First-principles data

We ran PET-OMat-S (machine-learned potential) on rhombohedral hafnium molybdenum nitride (Hf₃Mo₂N₅) (No. 166) and found that its heat of formation is -1.19 eV per atom.

When trigonal scandium gallium aluminum nitride (ScGaAlN₃) (No. 156) is calculated with MACE-MPA-0 (machine-learned potential), the heat of formation is -1.04 eV per atom.

We ran HSE06@PBE on monoclinic ordered In₀.₂₅Ga₀.₇₅Se (No. 8) (+2.25% strain along the [100] axis, no transverse cell relaxation) and found that its calculated Eg^dir is 1.367 eV.

When tetragonal intermetallic Cr₂Ga (No. 139) is calculated with DFT (LDA), the calculated energy gap is 0.00 eV.

We ran DFT-PBE on tetragonal potassium copper chloride (KCuCl₂) (No. 123) and found that its lowest q = 0 optical phonon frequency ν_opt (minus sign if imaginary) is -144.2 cm-1.

We ran DFT (LDA) on zinc-blende BeSe (F-43m) (-1% uniaxial strain along [110]) and found that its calculated Eg^dir is 4.370 eV. In the lab, unstrained BeSe (zincblende, F-43m) shows a smallest direct gap of 5.5 eV (direct gap at zone centre).

We ran DFT-PBE on cubic rubidium fluoride (RbF) (No. 225) (+1% strain applied along the [110] axis) and found that its calculated energy gap is 5.59 eV. Experimentally, unstrained RbF (Fm-3m) has a band gap of 10.4 eV.

We ran DFT-PBEsol on tetragonal strontium oxide (SrO₂) (No. 139) and found that its V/N is 13.7 A^3/atom. Experimentally, SrO2 (I4/mmm) has a volume of 13.76 Å³/atom (diffraction).

When 15R-ZnS (-0.5% strain applied along the [11̄00] axis) is calculated with Stillinger-Weber (force field), the total energy per atom referenced to zero strain is 0.099 meV atom⁻¹ and the stress along the uniaxial loading direction (positive for tension) is -0.323 GPa.

When orthorhombic NbSi₂O₆ (No. 21) is calculated with SevenNet-l3i5 (machine-learned potential), the lowest q = 0 optical phonon frequency ν_opt (minus sign if imaginary) is 31.60 cm-1.

We ran HSE06@PBE on CaCd2ZnO4 (Cm) and found that its calculated energy gap is 2.03 eV.

When rhombohedral platinum telluride (Pt₂Te₃) (No. 166) (+3.6% strain applied along the [0001] axis) is calculated with PBE+D3(BJ), the strain averaged over the two transverse directions is -0.711 %.